Computed values

SrSiN₂ (No. 14) by HSE06 hybrid DFT → computed minimum vertical gap between the valence and conduction bands 4.20 eV; vs observed: optical gap = 4.2 eV (roughly, at an unstated temperature)
magnesium metaborate (No. 60) by HSE06 hybrid DFT → computed minimum vertical gap between the valence and conduction bands 7.40 eV